Relaxed structures from a DFT study of interstitial Ru in TeO2 (P41212)

They can include metastable forms and reference structures, such as a clean host or a free molecule. Learned potentials proposed many of the starting structures, and made any amorphous part.

A periodic cell (O32RuTe16, charge +2, net moment 2 μB), relaxed in HSE06 with forces of up to 0.19 eV/Å left:
49
Lattice="-9.6885 0 0 0 -9.6885 0 -4.8443 -4.8443 7.7035" pbc="T T T"
Ru -7.059 -9.425 0.522
O -8 -5.997 0.514
O -3.117 -6.002 0.479
O -2.978 -1.285 0.469
O -8.184 -1.351 0.687
O -3.955 -8.54 1.363
O -4.155 -3.593 1.4
O -9.194 -8.514 1.468
O -9.091 -3.696 1.457
Te -2.558 -7.036 1.933
Te -7.475 -6.978 2.011
Te -7.57 -2.559 1.999
Te -2.597 -2.37 2.005
O -6.151 -10.296 2.268
O -11.026 -10.442 2.492
O -6.203 -5.492 2.468
O -11.13 -5.396 2.512
O -3.804 -11.408 3.263
O -3.823 -6.639 3.264
O -8.685 -6.511 3.336
O -8.568 -11.57 3.426
Te -5.033 -9.751 3.686
Te -9.883 -9.836 3.812
Te -4.979 -5.014 3.835
Te -9.951 -4.924 3.889
O -6.599 -8.402 4.233
O -11.388 -8.52 4.347
O -6.518 -3.589 4.284
O -11.527 -3.595 4.409
O -5.645 -10.811 5.114
O -10.398 -10.912 5.31
O -10.447 -6.055 5.282
O -5.529 -6.016 5.294
Te -7.124 -12.144 5.629
Te -11.93 -12.09 5.792
Te -11.953 -7.443 5.785
Te -7.106 -7.431 5.752
O -13.211 -9.053 6.3
O -8.384 -9.001 6.25
O -8.18 -4.194 6.26
O -13.176 -4.222 6.622
O -5.883 -12.584 7.037
O -5.942 -7.997 7.107
O -10.828 -12.779 7.172
O -10.814 -7.943 7.178
Te -14.418 -9.575 7.616
Te -5.049 -14.228 7.668
Te -9.505 -9.53 7.664
Te -9.224 -4.834 7.656
